Calculated properties

NbMn2S6 (space group C2/m) was studied in rVV10, where its frequency of the lowest Γ-point optical mode (negative values denote imaginary frequencies) equals -50.87 cm^-1.

rhombohedral InGaAl₂P₄ (space group R3m) was studied in DFT (r2SCAN), where its a-axis length equals 3.937 Å and its length of lattice vector c equals 38.71 Å.

Within r2SCAN0, Si$_4$PN$_3$ (space group C2/m) is found to have a median of the energy distribution of optical transitions of 7.266 eV.

Within HISS+SOC, the (001) surface of Nb2RhAu2 (space group Immm) (14.3 Å film) (remark: doubtful: it includes the strain energy of another functional's geometry) is found to have a surface energy per unit area of 1.93 J m⁻².

An Au_Zn center in stannite ZnCu₂GeS₄ (space group I4̄2m) (1 in 5) was studied in hybrid DFT (HSE06), where its computed widest DOS gap near the Fermi level E$_F$ equals 1.568 eV and its computed energy gap between occupied and unoccupied states equals 0.000 eV. Measurements on undoped ZnCu2GeS4 (stannite, I-42m) find a band gap of 2.25 eV (300 K, direct).

Within DFT (PBEsol), Sn$_4$PbHgSe$_6$ (space group C2/m) is found to have a formation energy per atom of -0.39 eV per atom.

Within EAM (force field), FeCoPt (space group P$\bar{6}$m2) is found to have a bulk modulus B$_0$ of 235 GPa.

Sb substituting for Te in ScTlTe2 (space group R-3m) (1 in 14) was studied in DFT (r2SCAN), where its energy of substitution equals 1.52 eV.

Within DFT (r2SCAN), a neutral antimony antisite on the zirconium site (14-fold site) in Zr$_6$IrSb$_2$ (space group P31m) (27 atoms per supercell) is found to have a maximum host-atom displacement of 0.190 Å.

Within DFT (r2SCAN), calcium at the rhodium position in Ti$_2$Rh (space group I4/mmm) (20% Ca-doped) is found to have an a-axis length of 3.130 Å, a length of lattice vector c of 9.879 Å, an average distance from the impurity site to the 8 nearest atoms of 2.826 Å and a change in cell volume per atom of 6.118 %.

The (110) surface of BaSrCrO4 (space group P21/m) (8.0 Å film) was studied in DFT (PBEsol), where its ionisation energy equals 2.10 eV.

SnGe$_5$Si$_2$ (space group Amm2) was studied in DFT (r2SCAN), where its a-axis length equals 4.041 Å, its lattice constant b equals 8.126 Å and its length of lattice vector c equals 11.47 Å.

A (110)-oriented surface of BaCaZnAs$_2$ (space group Cmc2$_1$) (8.4 Å thick film) was studied in PET-MAD-S 1.6 (machine-learned potential), where its surface energy per unit area equals 0.88 J m⁻².

The (010) surface of CaRhBi (space group Pnma) (9.3 Å film) was studied in hybrid DFT (HSE06) (remark: doubtful: it includes the strain energy of another functional's geometry), where its surface energy per unit area equals 0.78 J m⁻².

A (11$\bar{2}$0)-oriented surface of Mg$_2$Cd$_3$SSe$_4$ (space group R3m) (8.4 Å thick film) was studied in HISS (remark: doubtful: it includes the strain energy of another functional's geometry), where its surface energy per unit area equals 0.42 J m⁻².

Within hybrid DFT (HSE06), a (010)-oriented surface of SrCu$_2$In$_5$ (space group C2/m) (7.8 Å thick film) is found to have a computed band gap E$_g$ of 0.00 eV.

Within DFT (r2SCAN), a (110)-oriented surface of AgTeSe$_4$ (space group P2/c) (11.9 Å thick film) is found to have an average DOS within approximately ±0.2 eV of the Fermi level of 0.401 states/eV per atom.

Cadmium at the silver position in MgAg$_2$SnSe$_4$ (space group I$\bar{4}$2m) (sublattice concentration 1/10) was studied in hybrid DFT (HSE06), where its computed widest DOS gap near the Fermi level E$_F$ equals 0.859 eV and its computed energy gap between occupied and unoccupied states equals 0.000 eV.

Within rev-vdW-DF2, Nb$_3$Au$_2$ (space group I4/mmm) is found to have an average DOS within approximately ±0.4 eV of the Fermi level of 0.654 states/eV per atom.

Within DFT (r2SCAN), Mn$_3$CrCo$_4$Ge$_4$ (space group C2/m) is found to have a formation energy per atom of -0.17 eV per atom.

A neutral Y-on-Zn antisite in Y4AgZn (space group P4/mmm) (24-atom cell) was studied in hybrid DFT (HSE06), where its average DOS within approximately ±0.4 eV of the Fermi level equals 0.965 states/eV per atom.

Within DFT (r2SCAN), the neutral aluminum vacancy in Gd$_3$AlO$_6$ (space group Cmc2$_1$) (40-atom supercell, elemental reference states) (remark: doubtful: it includes the strain energy of another functional's geometry) is found to have an E$_{form}$ of 12.03 eV.

Hg4Mg8TeS7Se4 (space group P3m1) was studied in MACE-MPA-0 (machine-learned potential), where its formation energy per atom equals -0.92 eV per atom.

BeOsSi (space group I4mm) was studied in DFT (r2SCAN), where its a-axis length equals 2.990 Å, its length of lattice vector c equals 7.596 Å, its mass density equals 11.11 g cm⁻³, its average nearest-neighbor distance equals 2.455 Å and its minimum nearest-neighbour distance equals 2.453 Å.

The neutral tellurium vacancy (next to 1 Pt and 2 V) in a sheet of PtV$_2$Te$_6$ (27 atoms per supercell) was studied in DFT (r2SCAN) (remark: doubtful), where its total spin magnetic moment of the cell equals 9.555 Bohr magnetons.

Within DFT (r2SCAN), lead at the yttrium position (site 1 of 2) in bixbyite Y$_2$O$_3$ (sublattice concentration 1/16) is found to have a total spin magnetic moment of the cell of 1 Bohr magnetons and a largest local spin magnetic moment μ$_{spin}$ of 0.202 Bohr magnetons.

Within DFT (LDA), the (110) surface of HfO2 (space group Pca21) (10.9 Å film) is found to have an EA of 2.05 eV. Experiment gives HfO2 (phase not stated) an electron affinity of 2.5 eV.

Within vdW-DF3-opt2, a neutral gold antisite on the hafnium site in HfZrAu$_2$ (space group P4mm) (32-atom supercell, elemental reference states) (remark: doubtful: it includes the strain energy of another functional's geometry) is found to have an E$_{form}$ of 1.35 eV.

Y$_3$AuZn$_2$AlGa$_2$ (space group Amm2) was studied in MACE-MPA-0 (machine-learned potential), where its bulk modulus B$_0$ equals 79 GPa.

Within DFT (r2SCAN), WAlO4 (space group C2/m) is found to have an a-axis length of 9.110 Å, a lattice constant b of 5.723 Å and a length of lattice vector c of 4.559 Å. In the lab, WAlO4 (C2/m) shows a = 9.069, b = 5.705, c = 4.541 Å (X-ray diffraction, on the paper's own axes).

Within DFT (LDA), the neutral tungsten vacancy (next to 6 S) in W$_3$MoS$_6$Se$_2$ (space group P$\bar{6}$m2) (36-atom supercell, elemental reference states) (remark: doubtful: it includes the strain energy of another functional's geometry) is found to have an E$_{form}$ of 6.05 eV.

Within DFT (r2SCAN), a (10$\bar{1}$0)-oriented surface of Y$_3$NiSn$_5$ (space group P$\bar{6}$2m) (6.6 Å thick film) is found to have a surface energy per unit area of 0.57 J m⁻².